{"compound": "Ru4Ag2CuNi5", "space_group": "Cm", "system": "Cm order with 22% unlike pairs", "method": "HSE06", "theoretical bandgap [eV]": 0.0}
{"compound": "Pu2Rh2In", "space_group": "P4/mbm, No. 127", "system": "+2.4% uniaxial strain along [100], other dimensions held", "method": "r2SCAN", "theoretical bandgap [eV]": 0.0}
{"compound": "CdZn2STe2", "space_group": "C222, No. 21", "method": "LDA", "theoretical bandgap [eV]": 0.0}
{"compound": "NbNi3Ge2", "space_group": "P6_3/mmc, No. 194", "method": "PBEsol", "theoretical bandgap [eV]": 0.0}
{"compound": "Fe3Pd8", "space_group": "C2/m, No. 12", "method": "PBEsol+SOC", "theoretical bandgap [eV]": 0.0}
{"compound": "orthorhombic CdTiO3", "space_group": "Pnma, No. 62", "method": "GW (G0W0 from PBE)", "theoretical bandgap [eV]": 3.7, "measured": "band gap 2.8 eV (powder, diffuse reflectance)"}
{"compound": "Mg3SnSeTe3", "space_group": "R3m, No. 160", "method": "rSCAN", "theoretical bandgap [eV]": 0.5}
{"compound": "ZrSiTe", "system": "atomically thin sheet, +2% uniaxial strain along a shortest lattice vector", "method": "HSE03", "theoretical bandgap [eV]": 0.0}